First-principles data

With isotropic Eliashberg theory in r2SCAN, we obtain for rhombohedral PtIrBa4 (R-3m, rhombohedral) a Tc obtained from the isotropic Eliashberg equations with the r²SCAN functional of 0.0 K.
With isotropic Eliashberg theory in r2SCAN, we obtain for tetragonal Cu3GeSe4 (I-42m, tetragonal) a Tc obtained from the isotropic Eliashberg equations with the r²SCAN functional of 0.0 K.
Calculations on D03 Mg3La with isotropic Eliashberg theory in r2SCAN yield a Tc obtained from the isotropic Eliashberg equations with the r²SCAN functional of 0.0 K.
Calculations on cubic RuMgHoH6 (F-43m, cubic) with isotropic Eliashberg theory in r2SCAN yield a Tc obtained from the isotropic Eliashberg equations with the r²SCAN functional of 28.9 K.
Calculations on orthorhombic tungsten phosphide with isotropic Eliashberg theory in r2SCAN yield a Tc obtained from the isotropic Eliashberg equations with the r²SCAN functional of 1.2 K. In the lab, it shows a superconducting temperature of 0.84 K (by electrical resistivity, on a single crystal).
With isotropic Eliashberg theory in r2SCAN, we obtain for orthorhombic dimolybdenum carbide a Tc obtained from the isotropic Eliashberg equations with the r²SCAN functional of 6.8 K. Measurements on Mo2C (Pbcn) find a superconducting temperature of 4.05 K (alpha-Mo2C, orthorhombic, polycrystal, onset; nominal composition Mo0.65C0.35).
With isotropic Eliashberg theory in r2SCAN, we obtain for Ti2Mo2C3 (R-3m) a Tc obtained from the isotropic Eliashberg equations with the r²SCAN functional of 6.3 K.
With isotropic Eliashberg theory in r2SCAN, we obtain for tetragonal OsLaGe3 (I4mm, tetragonal) a Tc obtained from the isotropic Eliashberg equations with the r²SCAN functional of 0.2 K.
Calculations on Ra2ThAu6 (P6/mmm) with isotropic Eliashberg theory in r2SCAN yield a Tc obtained from the isotropic Eliashberg equations with the r²SCAN functional of 0.9 K.
With isotropic Eliashberg theory in r2SCAN, we obtain for cubic YLa6S8 (Fm-3m, cubic) a Tc obtained from the isotropic Eliashberg equations with the r²SCAN functional of 0.0 K.
With isotropic Eliashberg theory in r2SCAN, we obtain for Ti2InN (P63/mmc) a Tc obtained from the isotropic Eliashberg equations with the r²SCAN functional of 1.1 K. When it is measured, the superconducting temperature is 7.5 K.
Calculations on hexagonal Al3BeZr2 (P63/mmc, hexagonal) with isotropic Eliashberg theory in r2SCAN yield a Tc obtained from the isotropic Eliashberg equations with the r²SCAN functional of 0.0 K.
Calculations on tetragonal MoZrGe4 (P4/mmm, tetragonal) with isotropic Eliashberg theory in r2SCAN yield a Tc obtained from the isotropic Eliashberg equations with the r²SCAN functional of 1.6 K.
Calculations on cubic Sn4Ir4Ta3Hf (P-43m, cubic) with isotropic Eliashberg theory in r2SCAN yield a Tc obtained from the isotropic Eliashberg equations with the r²SCAN functional of 0.4 K.
With isotropic Eliashberg theory in r2SCAN, we obtain for Sc2Hf4C7 (I4/mmm) a Tc obtained from the isotropic Eliashberg equations with the r²SCAN functional of 0.4 K.
With isotropic Eliashberg theory in r2SCAN, we obtain for cubic BeNi2Si (Fm-3m, cubic) a Tc obtained from the isotropic Eliashberg equations with the r²SCAN functional of 0.5 K.
With isotropic Eliashberg theory in r2SCAN, we obtain for tetragonal Ni2CsP2 (I4/mmm, tetragonal) a Tc obtained from the isotropic Eliashberg equations with the r²SCAN functional of 1.2 K.
Calculations on TlHf2C MAX phase with isotropic Eliashberg theory in r2SCAN yield a Tc obtained from the isotropic Eliashberg equations with the r²SCAN functional of 0.0 K.
With isotropic Eliashberg theory in r2SCAN, we obtain for orthorhombic PtNbGe (Pnma, orthorhombic) a Tc obtained from the isotropic Eliashberg equations with the r²SCAN functional of 6.4 K.
Calculations on monoclinic Bi4ThAc3 (C2/m, monoclinic) with isotropic Eliashberg theory in r2SCAN yield a Tc obtained from the isotropic Eliashberg equations with the r²SCAN functional of 0.0 K.
With isotropic Eliashberg theory in r2SCAN, we obtain for Mo3CH2 (Immm) a Tc obtained from the isotropic Eliashberg equations with the r²SCAN functional of 7.8 K.
With isotropic Eliashberg theory in r2SCAN, we obtain for Hf2Be2C3 (R-3m) a Tc obtained from the isotropic Eliashberg equations with the r²SCAN functional of 0.0 K.
Calculations on CaLa2Si2S2 (R-3m) with isotropic Eliashberg theory in r2SCAN yield a Tc obtained from the isotropic Eliashberg equations with the r²SCAN functional of 1.1 K.
Calculations on tetragonal MoNb2Ge2 (P4/mbm, tetragonal) with isotropic Eliashberg theory in r2SCAN yield a Tc obtained from the isotropic Eliashberg equations with the r²SCAN functional of 5.1 K.
Calculations on tetragonal TlAg7Se (P4/nmm, tetragonal) with isotropic Eliashberg theory in r2SCAN yield a Tc obtained from the isotropic Eliashberg equations with the r²SCAN functional of 0.0 K.
Calculations on MgBeBN (P-3m1) with isotropic Eliashberg theory in r2SCAN yield a Tc obtained from the isotropic Eliashberg equations with the r²SCAN functional of 10.5 K.
With isotropic Eliashberg theory in r2SCAN, we obtain for tetragonal BiSnHg2Ra4 (P4/mmm, tetragonal) a Tc obtained from the isotropic Eliashberg equations with the r²SCAN functional of 0.2 K.
Calculations on MgZn2-type Re2Tm with isotropic Eliashberg theory in r2SCAN yield a Tc obtained from the isotropic Eliashberg equations with the r²SCAN functional of 3.5 K.
Calculations on hexagonal NbTi2CN2 (P63mc, hexagonal) with isotropic Eliashberg theory in r2SCAN yield a Tc obtained from the isotropic Eliashberg equations with the r²SCAN functional of 15.5 K.
Calculations on monoclinic TaHf5C6 (C2/m, monoclinic) with isotropic Eliashberg theory in r2SCAN yield a Tc obtained from the isotropic Eliashberg equations with the r²SCAN functional of 0.0 K.
With isotropic Eliashberg theory in r2SCAN, we obtain for tetragonal CuLaSi3 (I4mm, tetragonal) a Tc obtained from the isotropic Eliashberg equations with the r²SCAN functional of 4.4 K.
With isotropic Eliashberg theory in r2SCAN, we obtain for cubic SnPt6Ti (Fm-3m, cubic) a Tc obtained from the isotropic Eliashberg equations with the r²SCAN functional of 0.0 K.